Calculated properties

r2SCAN gives Na2Li7As3 [I4/mmm] a heat of formation of -0.73 eV/atom.
HSE06 predicts that BeIn2Se4 [I-42m] has a calculated smallest valence-to-conduction band separation at the same k-point of 1.96 eV.
r2SCAN predicts that KSr3TaO6 [#167] has a heat of formation of -2.97 eV/atom.
Boltzmann equation in PET-MAD, on a structure that the potential relaxed and DFT didn't predicts that K2Li2TiSe4 [#132] (temperature: 300) has a relative coherence contribution to the lattice thermal conductivity at 300 K (BTE, machine-learned potential) of 21 %, a τ_4ph⁻¹/τ_tot⁻¹ for heat-carrying phonons at T = 300 K (machine-learned potential, Boltzmann equation) of 18 % and a MFP below which phonons contribute 50% of κ_lat at 300 K (ML potential, BTE) of 6.4 nm.
a learned potential, at 300 K with vibrations, on a structure that the potential relaxed and DFT didn't predicts that Gd2Ni3B6 [Cmmm] has a V(300 K) from an ML potential including phonons of 10.76 Å³ per atom.
r2SCAN gives NbO2F [#74] a V/N of 14.5 Å³ per atom.
r2SCAN+rVV10 predicts that ordered In0.25Ga0.75Se [#6] has an electron effective mass for density of states calculations of 0.14 mₑ, a lightest principal electron mass of 0.14 mₑ, a heaviest principal electron mass of 0.15 mₑ, a CB to CB+1 separation ΔE at the CBM k-point of 0.30 eV, a density of states effective mass of holes m_dh of 0.69 mₑ and an effective hole mass m_h* along the direction of smallest mass of 0.14 mₑ.
PBEsol gives Zr4C3O [#221] a resistivity of a square wire of width 8 nm at 300 K of 32.6 micro-ohm cm.
r2SCAN+rVV10 predicts that Tl4SnS3 [#108] has a heat of formation of -0.40 eV/atom.
r2SCAN+rVV10 predicts that BaTeO3 [#11] has a dn_avg/dP of 15.58 10⁻³ per GPa, a max. stress optical coefficient (SOC) of 24.4 per TPa, a largest longitudinal-mode acousto-optic figure of merit of 49.33 10⁻¹⁵ s³/kg and a Brillouin figure (n⁷p²/ρv)_max of 510 10⁻⁹ m² s/kg.
r2SCAN+rVV10 gives beta-Li2SO4 [#14] a min. optical phonon freq. (Γ point) of 74 cm^-1 and a frequency of the highest optical mode at the Γ point (LO–TO splitting included) of 1232 cm^-1.
PBEsol with the coupling to phonons gives Zr4N3H [#221] an electronic heat capacity coefficient γ_el of 14.46 mJ/(mol K²).
r2SCAN+rVV10 gives BaPd2As2 [C2/m] a calculated energy band gap of 0.00 eV. In experiments on BaPd2As2 (P4/mmm), the band gap is 0 eV (a metal, no gap).
PBEsol predicts that LiIrO3 [#161] has a heat of formation of -1.22 eV/atom.
r2SCAN predicts that CsNi3TlSe2 [R-3m] has a magnetization M of 0.00 μB/atom.
HSE06+D3 gives Y2Br2Cl [#12] a calculated smallest valence-to-conduction band separation at the same k-point of 1.33 eV, a crystal density of 4.65 g/cm^3 and an E_compound − E_competing phases of -5 meV/atom.